Computed values

formula & symmetry & system & functional & remark & result & experimental value \\
\hline
Sr$_2$PbTiO$_6$ & P4mm, No. 99 & - & DFT (PBEsol) & - & V/N 14.5 A^3/atom & - \\
CaSrSn$_2$Se$_6$ & Imm2, No. 44 & - & PET-MAD-S 1.6 (machine-learned potential) & without LO-TO splitting & highest Γ-point phonon frequency 212 cm^-1 & - \\
PtCu5Al2 & R-3m & - & DFT (PBE) & - & mean density of states in a window of roughly ±0.2 eV centred on E$_F$ 0.273 states/eV per atom & - \\
IrCo$_3$ & P$\bar{6}$m2, No. 187 & +2% biaxial strain in the (0001) plane & DFT (PBEsol) & - & unit cell dimension a 2.633 Å; length of lattice vector c 7.934 Å; density ρ 12.86 g/cc; average nearest-neighbor distance ⟨d$_{NN}$⟩ 2.463 Å; smallest first-neighbour distance of cobalt 2.427 Å; d$_{max}$ from Co to its first coordination shell 2.633 Å & - \\
Zn$_3$O$_2$Te & Imm2, No. 44 & - & DFT (PBE) & - & formation energy -0.91 eV atom⁻¹ & - \\
ordered Ge$_{1.5}$Si$_{1.5}$N$_4$ & C2, No. 5 & +4.5% biaxial strain in the (100) plane & DFT (PBEsol) & - & V/N 10.8 A^3/atom & - \\
Sr$_2$HfMoN$_4$ & C2/m, No. 12 & - & SevenNet-l3i5 (machine-learned potential) & - & compression modulus 151 GPa & - \\
α-MgCl$_2$ & - & - & HSE06 hybrid DFT & - & calculated E$_g$ 6.99 eV & band gap 7.5 eV (estimated from Cl K X-ray emission and absorption spectra) \\
Ti$_3$NiSi$_4$ & Pm, No. 6 & -1% biaxial strain in the (001) plane & PET-MAD-S 1.6 (machine-learned potential) & - & V/N 14.0 A^3/atom & - \\
Ca2AuInO4 & P4/mmm & - & DFT (PBE) & - & formation energy -1.61 eV atom⁻¹ & - \\
epsilon-InSe & P-6m2 & - & PBE0@PBE & - & calculated E$_g$ 1.56 eV & band gap 1.31 eV (4 K, near-band-edge photoluminescence peak) \\
ordered Sn$_{0.5}$Ge$_{0.5}$Te & P4/mmm, No. 123 & - & DFT-LDA & - & V/N 28.1 A^3/atom & - \\